MACE-MPA-0 (machine-learned potential) predicts that MgSrO4 in I422 has a volume of 12.0 Å3/atom. PBE predicts that gold palladium lead oxide (Au<sub>2</sub>PdPbO<sub>4</sub>) in I-4m2 has a volume of 14.6 Å3/atom. GFN1-xTB (tight binding) predicts that Ga7YP8 in P3m1 has a volume of 22.7 Å3/atom. r2SCAN+D3(BJ) gives tin disulfide (SnS<sub>2</sub>) in Fd-3m a volume of 23.1 Å3/atom. MACE-MPA-0 (machine-learned potential) gives zirconium nickel silicide (ZrNiSi<sub>2</sub>) in Pmn2<sub>1</sub> (-0.5% (010) biaxial strain) a volume of 14.2 Å3/atom. PBE gives ε-iron monosilicide in P2<sub>1</sub>3 a volume of 11.0 Å3/atom. PET-OMat-S (machine-learned potential) gives titanium molybdenum aluminum carbide (Ti<sub>3</sub>Mo<sub>3</sub>Al<sub>2</sub>C<sub>4</sub>) in P3m1 (external pressure of 7.5 GPa) a volume of 12.1 Å3/atom. PBE gives spinel LiTi2O4 in Fd-3m (+1.5% biaxial strain in the (001) plane) a volume of 10.9 Å3/atom. As measured, unstrained LiTi2O4 (Fd-3m) has a volume of 10.55 Å³/atom (diffraction). PET-OMat-S (machine-learned potential) predicts that lanthanum ruthenium germanide (LaRu<sub>2</sub>Ge<sub>2</sub>) in I4/mmm has a volume of 19.1 Å3/atom. r2SCAN gives strontium titanium ruthenium oxide (Sr<sub>2</sub>TiRuO<sub>6</sub>) in P4/mmm a volume of 12.1 Å3/atom. PET-OMAD-S (machine-learned potential) predicts that PbHfO<sub>2</sub>S in P4/mmm (external pressure of 3 GPa) has a volume of 16.6 Å3/atom. EAM (force field) predicts that the Au-Ag compound AuAg in Fd-3m has a volume of 16.8 Å3/atom. PBEsol gives K<sub>2</sub>Ag<sub>8</sub>Te<sub>3</sub>Se<sub>3</sub> in Pmm2 a volume of 24.4 Å3/atom. r2SCAN predicts that CaPbPBr in Pmm2 has a volume of 38.8 Å3/atom. PBE gives HfMoCN in R3m a volume of 11.2 Å3/atom. SevenNet-l3i5 (machine-learned potential) gives LaScAl2O6 in R32 a volume of 10.5 Å3/atom.